First-principles data

crystal; symmetry; system; functional; volume [Å³ per atom]; measured
RbAlO2; Fd-3m; -; r2SCAN+rVV10; 16.0; volume 15.47 Å³/atom (diffraction)
double perovskite NaLaMgWO6; C2/m; -; r2SCAN; 12.0; volume 12.05 Å³/atom (diffraction)
Cs2(NO2)(NO3); Ima2; -; r2SCAN; 19.2; -
Ga4AsP3; Amm2; -; r2SCAN+rVV10; 20.7; -
RbGd2CuS4; Cmcm; -; r2SCAN; 24.0; volume 23.69 Å³/atom (153 K, diffraction)
Zn2WO4; C2/c; -; r2SCAN+U+rVV10; 13.2; -
Ca2Pd7ZnP3; I-4m2; -; r2SCAN; 16.7; -
Sc3Sb2Se; Immm; -; r2SCAN+rVV10; 23.5; -
Sc31VAg32; Im-3m; -; r2SCAN; 19.8; -
ScAl3N4; Cm; -; HSE06; 11.3; -
Na3AgSn2O6; C2/m; -; HSE06; 12.5; -
YRh4Ga3; P4/mmm; -; r2SCAN; 15.0; -
Y2Pt; Pnma; -; r2SCAN; 25.2; -
Ca7ZnTa32O88; P312; no spin; r2SCAN; 12.8; -
TiTa2N4; Cmcm; -; r2SCAN; 10.6; -
cubic perovskite CaZrO3; -; no spin; r2SCAN; 13.9; CaZrO3 (Pm-3m): volume 12.99 Å³/atom (diffraction)
inverse spinel Mg2SnO4; Imma; -; r2SCAN; 11.5; -
LiHf2N3; Cmcm; -; r2SCAN; 13.4; -
Ba2Ag2Sn; Immm; -; r2SCAN; 31.1; -
Ca3Al2Ge2; Immm; -; r2SCAN; 24.8; -
Ag2MgGeSe4; I-4; -; r2SCAN+rVV10; 25.4; -
Ba5Pd3; C2/m; -; r2SCAN; 36.8; -
Ba3BiNbO8; R3m; no spin; r2SCANh; 17.9; -
HfTiN2; R-3m; -; r2SCAN; 10.6; -